Computed values

monoclinic BiCrO₃ / r2SCAN / cell volume per atom: 11.8 Å^3/atom [observed: volume 11.78 Å³/atom (7 K, diffraction)]
La₂PbSi₂ (space group #65) / r2SCAN+rVV10 / bulk modulus B0: 67 GPa